DFT (PBEsol) predicts that $\mathrm{N_{O}}$ (6-fold site) in tetragonal Ca$_{10}$Bi$_{4}$O$_{3}$ (space group I4/mmm, No. 139) (1 in 6) has a cell length a of 4.760 Å, a c lattice constant of 35.76 Å, a mean distance between the dopant and its 6 nearest neighbours of 2.369 Å and a change in average atomic volume of -0.119 %. hybrid DFT (HSE06) gives stannite Cu$_{2}$HgGeTe$_{4}$ (space group I$\bar{4}$2m, No. 121) a calculated width of the largest electronic gap close to E$_{F}$ of 0.383 eV and a calculated E$_{LUMO}$ − E$_{HOMO}$ of 0.383 eV. DFT (PBEsol) gives the (001) surface of monoclinic GdS$_{2}$ (space group P2$_{1}$/c, No. 14) (11.6 Å film) a surface energy per unit area of 0.91 J/m2. PET-OMAD-S (machine-learned potential) predicts that trigonal La$_{2}$Pd$_{6}$Zn (space group P$\bar{3}$m1, No. 164) has a stiffness matrix element C44 of 17.67 GPa, an isotropic Poisson ratio (VRH) of 0.370, a polycrystalline P-wave velocity of 3.865 km s⁻¹, a S-wave velocity of the polycrystalline material of 1.755 km s⁻¹ and a Debye temperature derived from elastic moduli of 222.4 K. mBEEF gives $\mathrm{S_{Se}}$ (site 2 of 6) in monoclinic MgCd$_{2}$Se$_{3}$ (space group Cm, No. 8) (1 in 12) (remark: doubtful: it includes the strain energy of another functional's geometry) an energy of substitution of -0.17 eV. DFT-LDA gives the (100) surface of monoclinic NiCu$_{5}$ (space group C2/m, No. 12) (15.0 Å film) (remark: doubtful: it includes the strain energy of another functional's geometry) a surface energy per unit area of 2.55 J/m2. DFT (PBEsol) gives neutral $\mathrm{N_{i}}$ in hexagonal EuAgP (space group P6$_{3}$/mmc, No. 194) (24-atom cell) a max. displacement of host atoms of 0.206 Å. PET-OMAD-S (machine-learned potential) predicts that neutral $\mathrm{Ga_{Zn}}$ in rhombohedral Zn$_{2}$Ga$_{3}$Al$_{6}$ (space group R$\bar{3}$m, No. 166) (44-atom cell, from the pure elements) has an E$_{f}$ of -0.01 eV. hybrid DFT (HSE06) gives the (100) surface of Hg4ZnSe4Te (space group Imm2) (8.6 Å film) a calculated electronic band gap of 1.38 eV. In experiments on undoped P (black phosphorus, Cmce), the band gap is 0.31 eV (single crystal, literature experiment). GW (G0W0 from r2SCAN) gives neutral $\mathrm{V_{P}}$ (site 3 of 4) in orthorhombic P (space group Amm2, No. 38) (24-atom cell) a calculated width of the largest electronic gap close to E$_{F}$ of 0.671 eV and a calculated E$_{LUMO}$ − E$_{HOMO}$ of 0.480 eV. DFT (PBEsol) predicts that neutral $\mathrm{V_{Sn}}$ in hexagonal La$_{5}$Sn$_{3}$Br (space group P6$_{3}$/mcm, No. 193) (36-atom cell, from the pure elements) has an E$_{f}$ of 2.99 eV. rMS-RPBEl predicts that the (11$\bar{2}$0) surface of rhombohedral InGa$_{4}$As$_{2}$Sb$_{3}$ (space group R3m, No. 160) (8.5 Å film) (remark: doubtful: it includes the strain energy of another functional's geometry) has a surface energy per unit area of 0.41 J/m2.